Ga₃CuPr [I4mm] by r²SCAN => Vzz at the Cu nucleus -0.43 ×10²¹ V/m², EFG asymmetry (Cu) 0.00, Cu quadrupolar coupling magnitude 2.31 MHz, maximum copper nuclear quadrupole resonance (NQR) frequency 1.16 MHz
Mg4In5Sn [P4/mmm] by r²SCAN => real part of the dielectric function at 633 nm -39, imaginary part of the dielectric function at 633 nm 16
Pt₂Pd₃Ni₄ [C2/m] by r²SCAN => formation energy -0.04 eV atom⁻¹
Pu₃NaRb₄O₈ [R3̄m] by HSE => calculated Eg 0.57 eV
Mn₃Co₅O₁₆ [Cm] by r2SCAN+U => formation energy -1.18 eV atom⁻¹
In₅Ir₆B₂ [P6̄2m] by r²SCAN => imaginary part of the interband dielectric function at 0.5 eV 63, imaginary part of the interband dielectric function at 0.75 eV 41, imaginary part of the interband dielectric function at 1 eV 37, imaginary part of the interband dielectric function at 1.25 eV 31, imaginary part of the interband dielectric function at 1.5 eV 20, imaginary part of the interband dielectric function at 2 eV 16
C₇H₉N [C2/c] by r2SCAN+rVV10 => mean atomic volume 8.6 Å³/atom; vs measured: volume = 9.41 Å³/atom (150 K, diffraction)
CdNi₄Tm [F4̄3m] by r²SCAN => elastic tensor component C11 232 GPa, elastic tensor component C12 112 GPa, elastic tensor component C44 79.9 GPa
Ga₄InMg₅ [P4/mmm] by r²SCAN => formation energy -0.11 eV atom⁻¹
Pd₃CaSr₂As₄ [P4̄m2] by r²SCAN => 450 nm reflectance 28 %, 550 nm reflectance 30 %, 633 nm reflectance 39 %, 650 nm reflectance 40 %
Al₂PbGeO₆ [C2/c] by r²SCAN => average Bader charge of Pb 1.47 e, average Bader charge of Al 2.57 e, average Bader charge of Ge 2.49 e, average Bader charge of O -1.52 e
RbCsTe₅ [Cm] by r2SCAN+rVV10 => bulk elastic modulus 17 GPa